Simulation summary

Within PBEsol, trigonal Sn8Eu3Ca [P-3m1, no. 164] is found to have a volume per atom of 29.4 Å^3/atom.
Within revTPSS, tetragonal SnTl2Te [I-42d, no. 122] is found to have a volume per atom of 39.4 Å^3/atom.
Within HSE06, Au2HgSiS3Se [Cm] is found to have a volume per atom of 25.1 Å^3/atom.
monoclinic ordered Hf0.5Zr0.5Se0.25STe0.75 [Pm, no. 6] was studied in r2SCAN+D3(BJ), where its volume per atom equals 26.3 Å^3/atom.
monoclinic AlIn3NP3 [Cm, no. 8] was studied in LDA, where its volume per atom equals 20.6 Å^3/atom.
tetragonal AuCuPb2O4 [P4/mmm, no. 123] was studied in MACE-MPA-0 (machine-learned potential), where its volume per atom equals 16.0 Å^3/atom.
Within r2SCAN, tetragonal InCuAg [I4mm, no. 107] (ε_biax = -3% in the (100) plane) is found to have a volume per atom of 16.8 Å^3/atom.
tetragonal V2W5Nb [I4/mmm, no. 139] was studied in r2SCAN+SOC, where its volume per atom equals 15.4 Å^3/atom.
Within r2SCAN+D3(BJ), trigonal PbHfSe3Te [P3m1, no. 156] (ε_biax = +2.4% in the (0001) plane) is found to have a volume per atom of 28.7 Å^3/atom.
rhombohedral ordered Hf0.5Zr0.5As0.5P0.5 [R3m, no. 160] was studied in PBEsol, where its volume per atom equals 18.6 Å^3/atom.
Within rigid-ion Morse (force field), trigonal ordered Mg0.5Zn0.5O [P-3m1, no. 164] (5 GPa) is found to have a volume per atom of 9.0 Å^3/atom.
Within Stillinger-Weber (force field), tetragonal ordered Cd0.5Hg0.5Se [I-42d, no. 122] is found to have a volume per atom of 27.9 Å^3/atom.
tetragonal Li2Be2PBi [P4mm, no. 99] was studied in PET-OMAD-S (machine-learned potential), where its volume per atom equals 15.8 Å^3/atom.
Within vdW-DF-C09, cubic NiRuSc2 [Fm-3m, no. 225] is found to have a volume per atom of 15.5 Å^3/atom.
tetragonal Ga2Se2Te [I41md, no. 109] (ε_biax = +1.5% in the (100) plane) was studied in BLYP, where its volume per atom equals 34.2 Å^3/atom. As measured, unstrained Ga2Se2Te (I41md) has a volume of 28.26 Å³/atom (diffraction).
tetragonal AlMgSr2 [P4mm, no. 99] was studied in SevenNet-0 (machine-learned potential), where its volume per atom equals 35.4 Å^3/atom.
rhombohedral Sn2InSb [R3m, no. 160] was studied in PET-OMAD-S (machine-learned potential), where its volume per atom equals 28.1 Å^3/atom.
Within PET-OMAD-S (machine-learned potential), monoclinic BiZr2AsSe2 [Cm, no. 8] is found to have a volume per atom of 22.0 Å^3/atom.
Within BEEF-vdW, NiC2N2S2 [C2/m] is found to have a volume per atom of 17.3 Å^3/atom. Measurements on it find a volume of 15.96 Å³/atom (2 K, diffraction).
trigonal In2Se (indium(I) selenide) [P-3m1, no. 164] (ε_biax = -0.5% in the (11-20) plane) was studied in TM, where its volume per atom equals 25.5 Å^3/atom.
trigonal ordered WSe1.5Te0.5 [P3m1, no. 156] was studied in LDA, where its volume per atom equals 20.7 Å^3/atom.
Within HSE06, rhombohedral Al3B2P3As2 [R3m, no. 160] (ε_biax = -0.75% in the (0001) plane) is found to have a volume per atom of 17.5 Å^3/atom.
CuAu-I ordered In0.5Ga0.5As [P-4m2, no. 115] (uniaxial strain ∥ [001]: +2%) was studied in SCAN+rVV10, where its volume per atom equals 25.4 Å^3/atom.
Si2GeSn [Fmm2] was studied in PET-OMat-S (machine-learned potential), where its volume per atom equals 26.1 Å^3/atom.